Simulation summary

[r2SCAN+D4] C₁₂H₁₀CuN₁₂ (P1̄), (001) biaxial strain, ε = -0.75%: magnetic moment = 0.0 Bohr magnetons per atom
[PBEsol+SOC] CrB2 (Cmmm), spins up-down-up-down: magnetic moment = 0.0 Bohr magnetons per atom
[DFT-r2SCAN] PuSb (Fm-3m), +2.25% biaxial strain in the (001) plane: magnetic moment = 2.5 Bohr magnetons per atom [experiment: unstrained PuSb (Fm-3m): saturation moment per atom 0.34 μB (single crystal, 5 K, SQUID magnetization)]
[DFT-PBEsol] CoPt₂Fe (P4/mmm): magnetic moment = 1.4 Bohr magnetons per atom
[DFT-r2SCAN] PuGa₃ (Pm3̄m): magnetic moment = 0.0 Bohr magnetons per atom
[DFT-r2SCAN] HfCr₂N (Immm): magnetic moment = 0.7 Bohr magnetons per atom
[DFT-PBEsol] Co₂O (Pnnm), in the Co₂N lattice: magnetic moment = 1.3 Bohr magnetons per atom
[DFT-PBEsol] Mn₃Cr₅Fe₃Si₅ (R3m) (remark: doubtful): magnetic moment = 0.0 Bohr magnetons per atom
[DFT-r2SCAN] MnNi₃ (P6₃/mmc): magnetic moment = 1.4 Bohr magnetons per atom [experiment: Ni0.75Mn0.25 (Pm-3m): saturation moment per atom 1.02 μB (atomically ordered)]
[DFT-r2SCAN] FeCo4Ni8 (C2/m), at 4 GPa: magnetic moment = 1.2 Bohr magnetons per atom
[DFT (LDA)] EuCuSF (P4/nmm), +2% uniaxial strain along [001]: magnetic moment = 1.8 Bohr magnetons per atom
[DFT-PBEsol] CoHfF6 (R-3): magnetic moment = 0.4 Bohr magnetons per atom
[LAK] Y₆IrO₁₂ (R3̄): magnetic moment = 0.2 Bohr magnetons per atom
[rev-vdW-DF2] V₂Pt₂Se₅Te₃ (P3m1), (0001)-layered antiferromagnetic order: magnetic moment = 0.0 Bohr magnetons per atom
[DFT (LDA)] CoPd₅ (C2/m): magnetic moment = 0.6 Bohr magnetons per atom
[OFR2] Ca2Cr2O5 (P4/mmm) (remark: not the ground state): magnetic moment = 0.7 Bohr magnetons per atom
[DFT-r2SCAN] FeCo₂Pt₅ (Cmmm): magnetic moment = 1.2 Bohr magnetons per atom
[DFT (LDA)] CoPd₇ (Fm3̄m): magnetic moment = 0.5 Bohr magnetons per atom
[DFT (LDA)] BaCo₂Ge (P6₃/mmc), under 1.5 GPa (remark: doubtful): magnetic moment = 0.3 Bohr magnetons per atom
[DFT (LDA)] K₂MnGeF₆ (R3̄), two-up, one-down spin sequence: magnetic moment = 0.2 Bohr magnetons per atom
[DFT-HSE06] Ba2MnZnO2SeS (P3m1), on the lattice of Sr2MnZnO2SeS: magnetic moment = 0.6 Bohr magnetons per atom
[LDA+SOC] MnPd₂Ga (Fm3̄m): magnetic moment = 1.0 Bohr magnetons per atom
[AK13] K₂BaIrO₄ (I4̄m2), (001) biaxial strain, ε = +2%: magnetic moment = 0.0 Bohr magnetons per atom
[DFT-PBEsol] Co₂In₃MnS₈ (R3̄m): magnetic moment = 0.6 Bohr magnetons per atom
[DFT (LDA)] KRhF6 (R-3): magnetic moment = 0.2 Bohr magnetons per atom
[r2SCAN-L] Co₅Si₃ (Cmmm): magnetic moment = 0.1 Bohr magnetons per atom
[MS-PBEl] PtCo2PdNi4 (Pmmm), -0.5% uniaxial strain along [100] (remark: doubtful: the cells may be in different spin or electronic states, so their differences needn't come from the stated change): magnetic moment = 1.0 Bohr magnetons per atom
[DFT-r2SCAN] SrBaHfVO₆ (F4̄3m): magnetic moment = 0.1 Bohr magnetons per atom
[optPBE-vdW] Sc₄WMn₅ (P4/mmm): magnetic moment = 0.5 Bohr magnetons per atom
[DFT-PBEsol] V₂CrIr₉ (P4/mmm): magnetic moment = 0.1 Bohr magnetons per atom
[DFT (LDA)] CaTiBr₅ (C2/c): magnetic moment = 0.1 Bohr magnetons per atom
[DFT-PBEsol] MgV₂O₅ (Cmcm), under 12 GPa: magnetic moment = 0.2 Bohr magnetons per atom